compound	symmetry	case	experiment	functional	result
PmCu2BS4	I-42m	-	-	r2SCAN	largest eigenvalue of κ_lat (r2SCAN, phonon BTE, T = 300 K) 2.64 W/m-K
Al₂BiAs	No. 122	-	-	r2SCAN+rVV10	largest eigenvalue of κ_lat (r2SCAN, phonon BTE, T = 300 K) 20.30 W/m-K
BeGeN2	I-42d	temperature: 300	-	r2SCAN	largest eigenvalue of κ_lat (r2SCAN, phonon BTE, T = 300 K) 88.27 W/m-K; isotope-pure κph at T = 300 K, averaged over directions (BTE, r2SCAN) 95.31 W/m-K; Γ_4ph/Γ_total of heat-carrying phonons at 300 K (r2SCAN, BTE) 1.2 %; cutoff MFP giving half of the total lattice thermal conductivity at 300 K by the BTE with the r2SCAN meta-GGA 256.9 nm; κph,a (300 K, r2SCAN BTE) 74.20 W/m-K; r2SCAN lattice thermal conductivity κL in the b direction at 300 K from the phonon Boltzmann equation 74.20 W/m-K
ZnSnP2	Pna21	temperature: 300	ZnSnP2 (I-42d): thermal conductivity = 4.2 W/(m K) (polycrystal, 300 K, flash thermal diffusivity)	r2SCAN	largest eigenvalue of κ_lat (r2SCAN, phonon BTE, T = 300 K) 37.79 W/m-K; isotope-pure κph at T = 300 K, averaged over directions (BTE, r2SCAN) 41.33 W/m-K; Γ_4ph/Γ_total of heat-carrying phonons at 300 K (r2SCAN, BTE) 15.2 %; cutoff MFP giving half of the total lattice thermal conductivity at 300 K by the BTE with the r2SCAN meta-GGA 518.9 nm; κph,a (300 K, r2SCAN BTE) 37.79 W/m-K; r2SCAN lattice thermal conductivity κL in the b direction at 300 K from the phonon Boltzmann equation 36.66 W/m-K
Cs₂CuNbTe₄	No. 29	temperature: 300	-	r2SCAN	largest eigenvalue of κ_lat (r2SCAN, phonon BTE, T = 300 K) 0.19 W/m-K; isotope-pure κph at T = 300 K, averaged over directions (BTE, r2SCAN) 0.17 W/m-K; Γ_4ph/Γ_total of heat-carrying phonons at 300 K (r2SCAN, BTE) 15.0 %; cutoff MFP giving half of the total lattice thermal conductivity at 300 K by the BTE with the r2SCAN meta-GGA 8.6 nm; κph,a (300 K, r2SCAN BTE) 0.17 W/m-K; r2SCAN lattice thermal conductivity κL in the b direction at 300 K from the phonon Boltzmann equation 0.15 W/m-K
MgPtO₃	No. 12	-	-	r2SCAN	largest eigenvalue of κ_lat (r2SCAN, phonon BTE, T = 300 K) 29.03 W/m-K
Cd₂SnSiAs₄	No. 82	temperature: 300, grain: 50	-	r2SCAN	largest eigenvalue of κ_lat (r2SCAN, phonon BTE, T = 300 K) 6.34 W/m-K; isotope-pure κph at T = 300 K, averaged over directions (BTE, r2SCAN) 6.19 W/m-K; Γ_4ph/Γ_total of heat-carrying phonons at 300 K (r2SCAN, BTE) 14.2 %; cutoff MFP giving half of the total lattice thermal conductivity at 300 K by the BTE with the r2SCAN meta-GGA 229.8 nm; κph,a (300 K, r2SCAN BTE) 6.34 W/m-K; r2SCAN lattice thermal conductivity κL in the b direction at 300 K from the phonon Boltzmann equation 6.34 W/m-K
MgZn₂BeS₄	No. 121	temperature: 300	-	r2SCAN+rVV10	largest eigenvalue of κ_lat (r2SCAN, phonon BTE, T = 300 K) 18.60 W/m-K; isotope-pure κph at T = 300 K, averaged over directions (BTE, r2SCAN) 18.76 W/m-K; Γ_4ph/Γ_total of heat-carrying phonons at 300 K (r2SCAN, BTE) 8.4 %; cutoff MFP giving half of the total lattice thermal conductivity at 300 K by the BTE with the r2SCAN meta-GGA 157.7 nm; κph,a (300 K, r2SCAN BTE) 18.60 W/m-K; r2SCAN lattice thermal conductivity κL in the b direction at 300 K from the phonon Boltzmann equation 18.60 W/m-K